DFT results

## KTaO3 (potassium tantalate) (#63)
GGA-PBE results
formation energy: -2.5 eV per atom
lab value: KTaO3 (perovskite, Pm-3m): formation enthalpy = -1408 kJ/mol (powder, calorimetry)

## Hf5S8Se2 (P-3m1)
PET-OMat-S+D3(BJ) (machine-learned potential) results
remark: without LO-TO splitting
highest zone-center phonon: 333 cm⁻¹